DFT results

At the DFT (LDA) level, the (11-20) surface of RuTlF6 (space group R-3m) (3.8 Å film) shows a net magnetic moment μ of 0.38 Bohr magnetons per atom.
According to DFT-r2SCAN, the (110) facet of PdTaTiHf (space group P4mm) (4.6 Å thick) has an electronic density of states near the Fermi level (within about 0.2 eV) of 1.126 states/eV per atom.
At the PET-OMat-S (machine-learned potential) level, V_Rh^0 in Cu9Pd2Rh (space group P4/mmm) (48-atom cell, μ_i = μ_i(pure element)) shows a formation energy E_f of 1.00 eV.
According to rVV10, Se_S in PdPS (space group Pbcn) (site fraction 1/16) has a calculated maximum gap around the Fermi energy of 0.717 eV and a calculated ε(lowest unoccupied) − ε(highest occupied) of 0.717 eV. As measured, undoped PdPS (Pbcn) has an optical gap of 1.38 eV (single crystal, 298 K, optical transmission).
At the optB88-vdW level, a sheet of AuAgCl4 (space group C2/c) (thickness 1 layer) shows a calculated E_g^dir of 1.115 eV.
According to HISS+SOC, the (100) facet of SnSi3 (space group Pmmn) (10.1 Å thick hydrogen-passivated film) has an ionisation energy of 5.24 eV.
According to DFT (LDA), the (100) facet of Ga2ZnV (space group I-4m2) (9.1 Å thick) (remark: doubtful: it includes the strain energy of another functional's geometry) has a surface energy of 2.28 J/m².
According to DFT-HSE06, Zr3N (space group R-3c) has an electronic density of states near the Fermi level (within about 0.2 eV) of 0.602 states/eV per atom.
At the DFT-r2SCAN level, Al substituting for Co in Y2CoAg (space group P4/mmm) (1 in 8) (remark: doubtful: it includes the strain energy of another functional's geometry) shows a substitutional energy of -0.61 eV.
At the DFT-r2SCAN level, the (101) surface of Ru2ZnO6 (space group P42/mnm) (8.1 Å film) shows a calculated bandgap of 0.00 eV.
According to mBJ, beta-MoMgO4 has a calculated maximum gap around the Fermi energy of 4.542 eV and a calculated ε(lowest unoccupied) − ε(highest occupied) of 4.542 eV. In the lab, it shows a band gap of 4.97 eV (single crystal, optical absorption edge).
According to DFT-HSE06, VCrRbCl6 (space group P312) has an average volume per atom of 28.6 Å3/atom.
At the DFT-r2SCAN level, TlLa2NaSeS3 (space group Pm) shows an effective mass of electrons of 0.96 m0.
According to DFT-PBEsol, Ag_Al in AlTi2N (space group P6_3/mmc) (25% Ag substitution) has an electronic density of states near the Fermi level (within about 0.4 eV) of 0.480 states/eV per atom.
According to DFT-PBEsol, V_Sn^0 (13-fold site) in Sn5Ag (space group Fmmm) (24-atom simulation cell) has an electronic density of states near the Fermi level (within about 0.4 eV) of 0.462 states/eV per atom.
According to r2SCAN+rVV10, Sr5Pb3O8 (space group Imm2) has an effective mass of electrons of 0.77 m0.
At the DFT-r2SCAN level, a neutral Co-on-Cr antisite in V4CrCo (space group P4/mmm) (24-atom cell) shows a mean outward displacement of first-shell atoms from the defect site of 0.015 Å and a largest atomic shift in the host crystal of 0.028 Å.
According to DFT-r2SCAN, V4Ni2Pd (space group Cmmm) has an electronic density of states near the Fermi level (within about 0.4 eV) of 1.036 states/eV per atom and an excess enthalpy over a mechanical mixture of P6/mmm V4Ni3 and P6/mmm V4Pd3 of 7.22 meV/atom.
At the DFT-r2SCAN level, the (010) facet of CdCs2AsH (space group P2_1/m) (6.7 Å thick) shows an ionisation energy of 2.29 eV.
At the DFT-r2SCAN level, Mo4V (space group R-3m) shows an electronic density of states near the Fermi level (within about 0.2 eV) of 0.502 states/eV per atom.
According to rMS-RPBEl, SnGeTe3 (space group P-31m) (remark: doubtful: it includes the strain energy of another functional's geometry) has a ΔH_f of -0.12 eV/atom.
At the OFR2 level, a sheet of TaTe2 (space group P-6m2) (thickness 1 layer) shows a workfunction of 4.91 eV.
At the DFT (LDA) level, V2NbB6 (space group R-3m) shows an electronic density of states near the Fermi level (within about 0.4 eV) of 0.452 states/eV per atom.
According to AM05, v_W^0 (next to 4 Ta, 1 V and 9 W) in W4VTa (space group P4/mmm) (24-atom simulation cell) has an electronic density of states near the Fermi level (within about 0.4 eV) of 0.649 states/eV per atom.
According to DFT-HSE06, V_Se^0 in a sheet of HgSe (32-atom simulation cell) (remark: doubtful) has an ionisation energy of 5.70 eV.
According to LC-ωPBE, AlGa3Se4 (space group P3m1) has a calculated maximum gap around the Fermi energy of 6.119 eV and a calculated ε(lowest unoccupied) − ε(highest occupied) of 6.119 eV.
According to DFT-r2SCAN, the (11-20) surface of Ba4PdCuZn2 (space group P-6m2) (11.2 Å film) has an electronic density of states near the Fermi level (within about 0.2 eV) of 0.846 states/eV per atom.
At the PBEsol+D3(BJ)-ATM+SOC level, a (11-20) film of InAl2NAs2 (about 8 Å thick (on the ordered crystal's own axes)) shows an ionisation energy of 5.32 eV.
According to DFT (LDA), Ti2Hf2Te3S3Se2 (space group P1) (remark: doubtful: it includes the strain energy of another functional's geometry) has an excess enthalpy over a mechanical mixture of Cm HfTiS3Se and Cm HfTiTe3Se of 9.104 meV/atom.
According to r2SCAN+SOC, Ga_Au^0 (4-fold site) in Ga4InAu3Ba2 (space group P-4m2) (30-atom simulation cell) has an electronic density of states near the Fermi level (within about 0.4 eV) of 0.445 states/eV per atom.
At the MACE-MPA-0 (machine-learned potential) level, the (010) surface of ScMo5 (space group Cmmm) (9.6 Å film) shows a surface energy of 3.67 J/m².
According to DFT (LDA), the (010) facet of Cu7Ni3 (space group C2/m) (7.1 Å thick) has a calculated bandgap of 0.00 eV.